Calculated properties

With optB88-vdW, we obtain for Pd4Pt3Fe8Mn (space group P4mm) a density of states within about 0.4 eV of the Fermi energy of 0.880 states/eV per atom, a spin polarization near E_F of -31.78 % and a maximum local spin moment of 3.010 μ_B.
With rev-vdW-DF2, we obtain for α-SnSe (space group Pnma) a V/N of 27.3 Å³ per atom. Experiment gives SnSe (Fm-3m) a volume of 27.27 Å³/atom (diffraction).
Calculations on rock salt BiSc with r²SCAN yield an enthalpy of formation of -0.86 eV per atom.
With GGA-PBEsol, we obtain for LaLuAl2O6 (space group P4/mmm) (at 3 GPa) a theoretical energy gap of 3.17 eV.
With r2SCAN+rVV10, we obtain for Ga2AsPO6 (space group R3m) (remark: doubtful: it includes the strain energy of another functional's geometry) an enthalpy of formation of -1.76 eV per atom.
Calculations on CoAlSe3 (space group Cmc21) with GGA-PBEsol yield an enthalpy of formation of -0.52 eV per atom.
Calculations on Al2Ga5P3Sb4 (space group R3m) with vdW-DF2 yield an enthalpy of formation of -0.29 eV per atom.
Calculations on Ru3Nb2 (space group I4/mmm) (using the V2Ru3 cell parameters) with LDA yield a density of states within about 0.2 eV of the Fermi energy of 0.997 states/eV per atom.
With MEAM (force field), we obtain for Ni3Ti (space group I4/mmm) a V/N of 12.0 Å³ per atom. Experimentally, Ni3Ti (P63/mmc) has a volume of 11.67 Å³/atom (diffraction).
With GGA-PBEsol, we obtain for Fe5ZrNb4 (space group P4/mmm) (at a pressure of 6 GPa) a magnetic moment of 0.37 Bohr magnetons per atom.
Calculations on CuCoTi2 (space group P4/mmm) with PBEsol+DMFT yield a largest persistent d-electron local moment in the paramagnet of 0.433 μ_B, a max. instantaneous d moment of 1.658 μ_B and a quasiparticle mass renormalisation of 1.387.
With BEEF-vdW, we obtain for Cu6Pt5Ni3Co2 (space group P1) (P1 ordered phase, 59% dissimilar pairs) a density of states within about 0.4 eV of the Fermi energy of 0.969 states/eV per atom, a spin polarization near E_F of -45.47 % and a maximum local spin moment of 1.769 μ_B.
Calculations on SnAlAgO4 (space group I-4) with GGA-PBEsol yield a V/N of 15.6 Å³ per atom.
With PET-OMat-S (machine-learned potential), we obtain for Cr2TaC (space group Cmmm) a minimum optical phonon frequency ω_min at the Γ point (imaginary modes negative) of 122.6 cm-1.
With r2SCAN+D3(BJ)-ATM, we obtain for C10H4Br4N2 (space group Cc) (at a pressure of 4 GPa) (remark: doubtful) a hole effective mass m_h* harmonically averaged over directions of 5.410 mₑ.
With GGA-PBEsol, we obtain for GaIn4AsSb4 (space group Imm2) (ε_biax = -0.8% in the (001) plane) (remark: doubtful) a strain energy per atom of 0.866 meV per atom.
Calculations on ScY3O6 (space group R-3) (+4.5% uniaxial deformation along [0001], cell otherwise fixed) with GGA-PBEsol yield a strain energy per atom of 16.72 meV per atom and a σ (uniaxial, tension positive) of 8.711 GPa.
Calculations on InSc6YN8 (space group C2/m) with LDA yield a theoretical direct band gap of 0.321 eV.
With HSE, we obtain for HgZn2CdS4 (space group I-4) (using the CdZn2HgSe4 cell parameters) a theoretical direct band gap of 1.648 eV and a hole effective mass m_h* harmonically averaged over directions of 0.336 mₑ.
Calculations on CuSnCd2O4 (space group Imm2) with GGA-PBEsol yield a density of states within about 0.2 eV of the Fermi energy of 0.254 states/eV per atom.
With optB86b-vdW, we obtain for PbTiScN (space group P-6m2) (remark: doubtful: it includes the strain energy of another functional's geometry) a total energy minus that of the P-3m1 configuration in which 0% of pairs are unlike of 14.54 meV per atom.
With LDA, we obtain for β-InSe (space group P63/mmc) (at a pressure of 1 GPa) a minimum optical phonon frequency ω_min at the Γ point (imaginary modes negative) of 22.04 cm-1.
With PET-OMat-S (machine-learned potential), we obtain for Zn3MgO4 (space group Pm) (-0.75% uniaxial deformation along [001]) a strain energy per atom of 0.259 meV per atom and a σ (uniaxial, tension positive) of -0.896 GPa.
With GGA-PBEsol, we obtain for AlInPAs (space group P3m1) an aggregate shear-wave velocity V_S of 2.831 km s⁻¹ and a Debye temperature from elastic constants of 325.4 K.